We ran r2SCAN on NbMoSe3Te (P3m1) (remark: doubtful: it includes the strain energy of another functional's geometry) and found that its formation energy is -0.74 eV per atom.

We ran PET-OMat-S (machine-learned potential) on orthorhombic ZnSiN2 (Pna21) (at 5 GPa) and found that its volume is 10.3 Å³ per atom.

When an atomically thin sheet of vanadium disulfide (lattice parameters set to TaS2 values) is calculated with RPBE, the electron affinity is 5.80 eV.

When AgInV2O6 (P4/mmm) is calculated with PBEsol, the density of states within about 0.2 eV of the Fermi level is 0.389 states/eV per atom and the spin polarisation near the Fermi level is -4.72 %.

We ran MACE-MPA-0 (machine-learned potential) on YPbPS (P4/mmm) (ε_biax = -4.5% in the (001) plane) and found that its lowest optical phonon at the zone centre (negative if imaginary) is 27.86 cm⁻¹.

We ran PBE on Pd3Ag3Sn2 (Pmm2) (lattice parameters set to Ni3Ag3Sn2 values) and found that its mean distance to the nearest neighbour is 2.753 Å and its mean distance from the Pd site to its 12 nearest neighbours is 2.837 Å.

We ran PBEsol on Mg2CdZn3Se6 (P3m1) (ε_biax = -1% in the (11-20) plane) and found that its strain normal to the (11-20) plane is 1.037 %.

When ordered SnS1.5Se0.5 (P3m1) (at p = 1 GPa) is calculated with MACE-MPA-0+D3(BJ) (machine-learned potential), the volume is 22.6 Å³ per atom.

When AlB3N4 (Imm2) is calculated with LDA, the calculated smallest direct gap is 2.877 eV.

When SbNiS3 (C2/m) is calculated with rVV10 (remark: without LO-TO splitting), the highest zone-center phonon frequency is 273 cm⁻¹.

We ran PBEsol on Sr3Zr2O7 (I4/mmm) and found that its volume is 14.8 Å³ per atom.

We ran r2SCAN on In2AlAs3 (P3m1) and found that its calculated smallest direct gap is 0.720 eV.

When Cu2OF2 (C2/m) is calculated with rev-vdW-DF2, the density is 5.128 g/cm³, the mean distance to the nearest neighbour is 1.895 Å, the lattice constant a is 5.694 Å, the lattice constant c is 5.402 Å, the β of the conventional cell is 115.3 ° and the mean distance from the Cu site to its first shell of neighbours is 1.928 Å.

When MoWS2Se2 (P3m1) is calculated with PET-OMAD-S (machine-learned potential) (remark: doubtful: it includes the strain energy of another functional's geometry), the formation energy is -0.79 eV per atom.

We ran PBE on Co2Ni3Si10 (Immm) and found that its volume is 13.0 Å³ per atom.

We ran r2SCAN on GeZn2O3 (P3m1) and found that its calculated smallest direct gap is 1.303 eV.

We ran PBE on In2Al5BN8 (P3m1) (at 3 GPa) and found that its lattice constant a is 3.159 Å, its lattice constant c is 20.66 Å, its density is 4.534 g/cm³, its mean distance to the nearest neighbour is 1.854 Å, its shortest distance from N to its first shell of neighbours is 1.492 Å and its longest distance from N to its first shell of neighbours is 2.072 Å.

When Mn5Co3Pt2 (P4/mmm) is calculated with PBEsol, the density of states within about 0.2 eV of the Fermi level is 0.852 states/eV per atom, the spin polarisation near the Fermi level is 57.04 % and the largest spin moment on one atom is 3.706 μB.

When Ge2SiN4 (P21/m) (ε_biax = +1.5% in the (001) plane) is calculated with PBE, the lattice constant a is 8.057 Å, the lattice constant b is 3.091 Å, the lattice constant c is 7.934 Å, the density is 4.462 g/cm³, the mean distance to the nearest neighbour is 1.797 Å and the shortest distance from Ge to its first shell of neighbours is 1.850 Å.

When PbSrHf2O6 (P4mm) is calculated with r2SCAN, the calculated smallest direct gap is 3.934 eV.

When ordered Co2Ge0.5Si0.5 (P-6m2) is calculated with PBE, the density of states within about 0.2 eV of the Fermi level is 1.019 states/eV per atom.

When argutite (germanium dioxide) (ε_biax = +1% in the (001) plane) is calculated with PBE (remark: doubtful), the mean electronic relative permittivity is 4.608 and the long-wavelength refractive index (mean over directions) is 2.147. As measured, unstrained GeO2 (P42/mnm) has an electronic permittivity of 4.1 (in the basal plane). As measured, unstrained GeO2 (tetragonal, rutile, P42/mnm) has a refractive index of 2.05.

When ordered Mg0.75Hg0.25S0.25Te0.75 (Pmm2) ([100] axis strained uniaxially by -0.5%) is calculated with PBEsol, the longest distance from S to its first shell of neighbours is 2.630 Å and the mean transverse strain is 0.173 %.

We ran LDA on Sr2HfSnO6 (P4/mbm) (remark: doubtful: it includes the strain energy of another functional's geometry) and found that its energy relative to the I4/m order is 7.702 meV/atom.

When Pb3SnRu2O9 (P4/mmm) (-2% biaxial strain in the (100) plane) is calculated with PBEsol, the volume is 12.4 Å³ per atom.

When MnCoNi2 (Pmmm) is calculated with CHGNet 0.3.0 (machine-learned potential), the volume is 11.1 Å³ per atom.

When ordered AgTa0.5Nb0.5O3 (R3) is calculated with MACE-MPA-0 (machine-learned potential), the volume is 12.7 Å³ per atom.

When low quartz (silica) ([0001] axis strained uniaxially by +2%) is calculated with PBEsol, the calculated band gap is 5.68 eV. Experimentally, unstrained SiO2 (quartz, P3121) has a band gap of 9.0 eV (approximate).

We ran PBE on Li5TaO5 (C2/m) (+1.5% strain along [100], no Poisson relaxation) and found that its energy relative to the unstrained cell is 1.116 meV/atom and its uniaxial stress, positive in tension is 2.371 GPa.

We ran PBEsol on NbW2CN2 (P-6m2) (ε_biax = -2.4% in the (0001) plane) and found that its strain normal to the (0001) plane is 1.190 %.

We ran PBEsol on calcite calcium carbonate (at p = 2 GPa) and found that its volume is 11.9 Å³ per atom. As measured, CaCO3 (R-3c) at ambient pressure has a volume of 12.29 Å³/atom (298 K, diffraction).

We ran AM05+U on shandite (Ni3Pb2S2) (ε_biax = +1% in the (0001) plane) and found that its volume is 16.4 Å³ per atom. When unstrained Ni3Pb2S2 (R-3m) is measured, the volume is 17.51 Å³/atom (diffraction).